Computed values

Within DFT (r2SCAN), MgBO$_2$F (Pca2$_1$) is found to have a volume of 10 Å³/atom.

Within r2SCAN+rVV10, NiMnS2 (P3m1) is found to have a volume of 17 Å³/atom.

Sn$_{12}$Fe$_4$Y$_3$Na (Pm-3n) was studied in DFT (r2SCAN), where its volume equals 22 Å³/atom.

Within r2SCAN+rVV10, VNbS$_6$ (Pm) is found to have a volume of 19 Å³/atom.

Within r2SCAN+U, MnSrGeO$_5$ (P6$_3$/mmc) is found to have a volume of 12 Å³/atom.

Within DFT (r2SCAN), AuZrMg$_2$ (P-3) is found to have a volume of 20 Å³/atom.

Within DFT (r2SCAN), NbAgO$_3$ (Fd-3m) is found to have a volume of 14 Å³/atom. Measurements on NbAgO3 (Pbcm) find a volume of 12.15 Å³/atom (292 K, diffraction).

Hf$_2$Au$_2$O$_5$ (C2) was studied in DFT (r2SCAN), where its volume equals 14 Å³/atom.

Within r2SCAN+U, AlMnLaO$_4$ (P1) is found to have a volume of 11 Å³/atom.

MgPdW2O8 (P42/mmc) was studied in DFT (r2SCAN), where its volume equals 26 Å³/atom.

BiOI (P3m1) was studied in r2SCAN+rVV10, where its volume equals 25 Å³/atom. As measured, BiOI (P4/nmm) has a volume of 24.34 Å³/atom (295 K, diffraction).

HfFe$_2$CdO$_6$ (Pbcm) was studied in r2SCAN+U, where its volume equals 12 Å³/atom.

Within DFT (r2SCAN), FeB-type TiB is found to have a volume of 11 Å³/atom. When TiB (Pnma) is measured, the volume is 10.67 Å³/atom (diffraction).

Within hybrid DFT (HSE06), GaVO4 (P3121) is found to have a volume of 17 Å³/atom.

Within hybrid DFT (HSE06), half-Heusler LiCaAs (F-43m) is found to have a volume of 25 Å³/atom.

Within DFT (r2SCAN), CoKCsH$_3$ (P3m1) is found to have a volume of 26 Å³/atom.

Within r2SCAN+U, FeNaOF$_2$ (P6$_3$/mmc) is found to have a volume of 12 Å³/atom.

ZrCuBa$_2$N$_3$ (P4/nmm) was studied in r2SCAN+rVV10, where its volume equals 19 Å³/atom.

Within r2SCAN+rVV10, Ge3Sb4 (R-3m) is found to have a volume of 28 Å³/atom.

Within DFT (r2SCAN), Ta$_2$NdRbO$_6$ (P1) is found to have a volume of 16 Å³/atom.

Within HSEsol, Ag2MgSiSe4 (I-4) is found to have a volume of 24 Å³/atom.

Within DFT (r2SCAN), hexagonal-diamond Ge (P63/mmc) is found to have a volume of 23 Å³/atom. When Ge (Fd-3m) is measured, the volume is 22.63 Å³/atom (diffraction).

Within DFT (r2SCAN), Pd$_5$CoSi$_2$ (P-4) is found to have a volume of 14 Å³/atom.

CoZn2In (P21/c) was studied in DFT (r2SCAN), where its volume equals 17 Å³/atom.

CaTi2O4-type Al$_2$MgO$_4$ was studied in DFT (r2SCAN), where its volume equals 9 Å³/atom. Experiment gives Al2MgO4 (Fd-3m) a volume of 9.42 Å³/atom (diffraction).

Within DFT (r2SCAN), SnGeC (Cmmm) is found to have a volume of 23 Å³/atom.

Within rev-vdW-DF2, Zr$_2$CI$_2$ (R-3m) is found to have a volume of 23 Å³/atom.

Within DFT (r2SCAN), ZnHfSi$_2$ (Pmm2) is found to have a volume of 16 Å³/atom.

CrSbO3 (Pnma) was studied in r2SCAN+U, where its volume equals 11 Å³/atom.

Within r2SCAN+rVV10, Sc3Si4Bi3 (P2/m) is found to have a volume of 23 Å³/atom.

Within DFT (r2SCAN), Sc2ZrTaN5 (Pbam) is found to have a volume of 12 Å³/atom.

SrNbVO6 (P-1) was studied in DFT (r2SCAN), where its volume equals 14 Å³/atom.